DFT results

When CaNaCsI3Br (Pnma) is calculated with r²SCAN, the volume is 40.9 Å³ per atom. We ran the Boltzmann equation for a metal (on r²SCAN's electron-phonon coupling, with PBEsol's spin-orbit correction) on In5Cd3Ac4 (P3m1) (spin-orbit: if heavy) and found that its phonon-limited resistivity at 300 K in r2SCAN, with any correction for spin-orbit coupling is 72.74 μΩ cm, its phonon-limited resistivity at 300 K along the best direction in r2SCAN, with any correction for spin-orbit coupling is 56.74 μΩ cm, its ratio of the highest to the lowest resistivity by direction in r2SCAN, with any correction for spin-orbit coupling is 2.94, its mean free path of electrons at 300 K in r2SCAN, with any correction for spin-orbit coupling is 5.6 nm, its Drude lifetime of the electrons at 300 K in r2SCAN, with any correction for spin-orbit coupling is 9.6 fs and its resistivity at 300 K of a square wire 8 nm wide in r2SCAN, with any correction for spin-orbit coupling is 80.3 μΩ cm. We ran r²SCAN with independent particles and HSE06's gap, at 589 nm on KB3S5 (C2) (gap: HSE06, wavelength: 589, thickness: 500) and found that its refractive index at 589 nm, if that lies below the direct gap is 2.19 and its birefringence at 589 nm, if that lies below the direct gap is 0.501. We ran r²SCAN on Co3FeNb2Sb3 (Imm2) and found that its volume is 17.1 Å³ per atom. When CdHg2MgS4 (I-42m) is calculated with r²SCAN+rVV10, the density is 5.62 g/cm³, the energy above competing phases is 42 meV/atom and the cohesive energy is 2.82 eV/atom. When the (110) surface of ZnSbAsO4 (Pbam) is calculated with r²SCAN+rVV10, the ionization potential is 6.38 eV. When Mo2CaO7 (100) (P2_1) is calculated with r²SCAN, the ionization potential is 7.60 eV. We ran HSE06+D3 on COS (R3m) and found that its net moment is 0.00 μB per atom. We ran GGA-PBEsol on Mg2Cu3Zn (P63/mmc) and found that its net moment is 0.00 μB per atom. When Mo4ZrZn2N8 (P2/m) is calculated with r²SCAN, the bulk modulus is 267 GPa. When the (22-1) surface of Pb2Ni3O8 (C2/m) (no spin) is calculated with r²SCAN+U, the surface energy is 0.94 J/m². We ran r²SCAN on InRh2Lu (331) (Fm-3m) and found that its work function is 3.74 eV. We ran r²SCAN on Hf3ScNi3TlTe8 (Cm) and found that its net moment is 0.00 μB per atom. When Nd3CaTe4 (Cmmm) is calculated with r²SCAN, the least plasma energy over polarisations is 3.96 eV, the ratio of the second-greatest to the greatest of the three principal plasma energies is 0.88, the share of sunlight that a flat surface absorbs is 52 %, the transmittance of daylight through a film 200 nm thick is 8 %, the plasmonic quality −ε1/ε2 at 555 nm is 0.00 and the reflectance at 555 nm is 9 %. In the lab, CdP2 (P43212) shows a thermal conductivity of 15 W/(m K) (single crystal, 300 K). When cadmium diphosphide (Pna2_1) (temperature: 300) is calculated with r²SCAN+rVV10, the lattice thermal conductivity along c at 300 K by the Boltzmann equation in r2SCAN is 9.67 W/(m K). We ran r²SCAN+U on NiCu2SiO4 (P2/m) and found that its volume is 10.1 Å³ per atom.